Simulation summary

r2SCAN+rVV10 predicts that Sn2SbTe (R3m) has a shear modulus of 22.1 GPa and a Young's modulus (Y) of 54.6 GPa. r²SCAN predicts that Nb5As6 (P-6m2) has a ΔEf of -0.7 eV/atom. r2SCAN+rVV10 predicts that BaY2SnOS (P4/nmm) has a surface energy of the most stable facet and termination of 0.39 J/m^2 and a WF of the most easily formed facet in its most stable termination of 1.75 eV. r²SCAN predicts that KNb2O5 (Pnma) has a calculated band-gap energy of 0.3 eV. In the lab, VPd2 (Immm) shows a volume of 14.18 Å³/atom (diffraction). r²SCAN gives VPd2 (Immm) an atomic volume of 14 Å³ per atom. DD-r2SCANH with spin-orbit coupling predicts that Sn2(BF4)F3 (Pnma) has a calculated band-gap energy of 7.2 eV. r²SCAN predicts that Li2Pd2B (P4/mbm) (face: (0 0 1)) has a relative area of the {001} form in the equilibrium morphology of 31 %. GGA-PBEsol gives Ta3IrGe2C (Fd-3m) a ΔEf of -0.6 eV/atom. r²SCAN predicts that La6Rh5 (P-31c) has an atomic volume of 27 Å³ per atom. r²SCAN gives Tl3Hf7TaSb4S24 (P312) an atomic volume of 29 Å³ per atom. r2SCAN+rVV10 gives cadmium nitride (Ia-3) (spin polarisation off) an atomic volume of 16 Å³ per atom. r²SCAN predicts that the (001) face of NaBa2Sc2Os6Si6 (I4/mmm) has a work function φ of 2.5 eV.